DFT (r2SCAN) predicts that Al$_2$ZnSrS$_5$ [#33] has a volume of 22.9 Å³ per atom.

DFT (r2SCAN) gives AgNaF$_2$ [#166] a volume of 15.0 Å³ per atom.

DFT (r2SCAN) predicts that Co$_4$GdB [#191] has a volume of 12.4 Å³ per atom.

DFT (r2SCAN) gives Zn$_4$Co$_2$Lu [#139] a volume of 14.3 Å³ per atom.

DFT (r2SCAN) predicts that RuPdYO$_5$ [#62] has a volume of 12.8 Å³ per atom.

DFT (r2SCAN) predicts that BaGe$_2$O$_4$ [#2] has a volume of 16.8 Å³ per atom.

DFT (r2SCAN) predicts that CoGe (cobalt monogermanide) [#62] has a volume of 13.1 Å³ per atom.

r2SCAN+D4 gives Ti2V [P-3m1] a volume of 16.5 Å³ per atom.

DFT (r2SCAN) gives SnBa$_2$Te$_3$ [#164] a volume of 40.2 Å³ per atom.

r2SCAN+U predicts that wurtzite MgO [P63mc] has a volume of 11.8 Å³ per atom. When MgO (Fm-3m) is measured, the volume is 9.34 Å³/atom (296 K, diffraction).

DFT (r2SCAN) gives In4Si [P-3m1] a volume of 25.9 Å³ per atom.

DFT (r2SCAN) gives Zr$_2$SiN$_4$ [#194] a volume of 11.1 Å³ per atom.

DFT (r2SCAN) predicts that AuNiS$_2$ [#166] has a volume of 17.6 Å³ per atom.

DFT (r2SCAN) gives Mg$_2$Y$_2$BaC$_3$ [#2] a volume of 23.1 Å³ per atom.

DFT (r2SCAN) gives RuO$_2$ (ruthenium dioxide) [#141] a volume of 12.0 Å³ per atom. When RuO2 (P42/mnm) is measured, the volume is 10.45 Å³/atom (diffraction).

r2SCAN+rVV10 predicts that Y$_2$SbO$_5$ [#2] has a volume of 13.5 Å³ per atom.

DFT (r2SCAN) predicts that CrNbGe [#129] has a volume of 15.5 Å³ per atom.

DFT (r2SCAN) predicts that HfFeMnN$_3$ [#62] (ISPIN = 1) has a volume of 9.6 Å³ per atom.

r2SCAN+rVV10 predicts that CoRhTe$_6$Zr [P3m1] has a volume of 25.6 Å³ per atom.

r2SCAN+rVV10 predicts that AlHTe [#5] has a volume of 21.0 Å³ per atom.

r2SCAN+rVV10 gives Sc$_2$CHF [#164] a volume of 11.4 Å³ per atom.

r2SCAN+U predicts that RhFeO$_3$ [#161] has a volume of 10.4 Å³ per atom.

DFT (r2SCAN) gives NiW$_3$ [#72] a volume of 14.5 Å³ per atom.

DFT (r2SCAN) predicts that PdAg$_3$YO$_4$ [#143] has a volume of 13.7 Å³ per atom.

r2SCAN+rVV10 gives AlSbSiO6 [Pna21] a volume of 10.3 Å³ per atom.

DFT (r2SCAN) predicts that ScSrIO$_6$ [#149] has a volume of 14.5 Å³ per atom.

DFT (r2SCAN) gives Zn$_2$Ag$_2$SiO$_5$ [#72] a volume of 13.1 Å³ per atom.

r2SCAN+U gives MoCoF$_5$ [#82] a volume of 14.3 Å³ per atom.

DFT (r2SCAN) gives AgAsO3 [C2/c] a volume of 14.3 Å³ per atom. Experimentally, AgAsO3 (Pca21) has a volume of 13.57 Å³/atom (diffraction).

r2SCAN+rVV10 gives PtSi$_2$As$_4$ [#12] a volume of 21.5 Å³ per atom.

DFT (r2SCAN) gives Pb$_3$NiZr$_5$ [#193] a volume of 21.8 Å³ per atom.

DFT (r2SCAN) predicts that AlPO$_4$ (aluminum phosphate) [#74] has a volume of 9.0 Å³ per atom. As measured, AlPO4 (P3121) has a volume of 12.89 Å³/atom (diffraction).